First-principles data

crystal & symmetry & system & theory & remark & result & expt. \\
\hline
PbGe$_2$C & #156 & -3% biaxial strain in the (0001) plane & rev-vdW-DF2 & - & density of states within about 0.2 eV of the Fermi level 0.429 states/eV per atom; mean Fermi velocity 5.836 10⁵ m/s; mean in-plane stress, positive in tension -7.250 GPa & - \\
Al$_2$AsP & #156 & +1.5% biaxial strain in the (10-10) plane & SevenNet-0 (machine-learned potential) & - & volume 22.5 Å³/atom & - \\
HfNbGe$_2$O$_8$ & #82 & - & MACE-MPA-0 (machine-learned potential) & - & energy of formation -2.48 eV/atom & - \\
LiCoSc$_2$ & #225 & on the lattice of LiRhSc2 & PBEsol & - & net moment 0.00 μB/atom & - \\
CdP$_2$ & #98 & +1.5% shear strain between [110] and [001] & PBE0@PBE & - & theoretical band gap 1.94 eV & unstrained CdP2 (P43212): band gap = 2.06 eV (single crystal, 300 K) \\
SbVO$_4$ & #119 & - & PBEsol & not the ground state & theoretical band gap 0.00 eV & - \\
CdSiCSe & #156 & - & PBEsol & - & energy of formation 0.56 eV/atom & - \\
MgCd$_4$ZnS$_6$ & #156 & +2.4% biaxial strain in the (10-10) plane & r2SCAN & - & lattice constant c 20.52 Å; density 4.134 g/cm³; mean distance to the nearest neighbour 2.483 Å; shortest distance from Cd to its first shell of neighbours 2.541 Å; longest distance from Cd to its first shell of neighbours 2.577 Å; strain normal to the (10-10) plane -2.556 % & - \\